| formula | symmetry | system | theory | remark | volume [Å³ per atom] | experiment |
|---|---|---|---|---|---|---|
| monoclinic CH5NO2 | Pc, monoclinic | - | HSE06+D3 | doubtful: two programs disagree under rVV10 | 8.6 | - |
| triclinic AlTeF | P-1, triclinic | - | PET-MAD-S 1.6+D3(BJ) (machine-learned potential) | - | 22.6 | - |
| rhombohedral OsSrF6 | R-3, rhombohedral | - | r2SCAN | - | 13.0 | - |
| Zr2Hf2S7Se | Cm | at 2 GPa | PET-OMat-S+D3(BJ) (machine-learned potential) | - | 21.7 | - |
| tetragonal MnZrSb | P4/nmm, tetragonal | - | r2SCAN | - | 19.0 | - |
| orthorhombic MnScSe3 | Pnma, orthorhombic | - | PBEsol | - | 19.8 | - |
| hexagonal AlRuHf4C2 | P-6m2, hexagonal | - | PET-OMat-S (machine-learned potential) | - | 16.0 | - |
| triclinic InAuCoSb | P-1, triclinic | - | PBEsol | - | 19.3 | - |
| orthorhombic CoZrSi | Pnma, orthorhombic | -1.5% (100) biaxial strain | PBEsol | - | 14.1 | - |
| orthorhombic NiTeMoO6 | P21212, orthorhombic | - | rVV10 | not the ground state | 13.3 | - |
| rhombohedral Ga5In2As7 | R3m, rhombohedral | - | r2SCAN | - | 24.4 | - |
| monoclinic C6H6IP | P21/m, monoclinic | under uniaxial strain of -0.8% in the [010] direction | optB88-vdW | - | 12.8 | - |
| monoclinic BiSnAg | Cm, monoclinic | - | PET-OMat-S (machine-learned potential) | - | 28.1 | - |
| Ir3Rh | I4/mmm | - | rMS-RPBEl | - | 13.9 | - |
| tetragonal CdPb4Te5 | I4/mmm, tetragonal | - | PBEsol | - | 32.2 | - |
| monoclinic ZnSn2O3 | P21/m, monoclinic | - | LDA | - | 16.1 | - |
| tetragonal GaNi5P | P4/mmm, tetragonal | - | r2SCAN+rVV10 | - | 11.1 | - |
| CsIBr | C2/m | C2/m order with 100% unlike pairs | PBEsol | - | 48.4 | - |
| orthorhombic Al2Rh3Ir3 | Pmmm, orthorhombic | - | HSE06 | - | 13.7 | - |
| Al3B3P4As2 | P3m1 | - | HSE06 | - | 16.6 | - |
| cubic Sn3MgC | Pm-3m, cubic | - | WC | - | 21.7 | - |
| rhombohedral MnCa2Br6 | R-3, rhombohedral | - | r2SCAN+rVV10 | - | 30.3 | - |
| wurtzite-stannite CdCu2GeS4 | Pmn21, orthorhombic | under uniaxial strain of -1.6% in the [001] direction | r2SCAN | - | 19.7 | unstrained CdCu2GeS4 (Pmn21): volume 19.85 Å³/atom (diffraction) |
| tetragonal Ag5ScAs | P4/mmm, tetragonal | +2% (001) biaxial strain | LDA | - | 18.4 | - |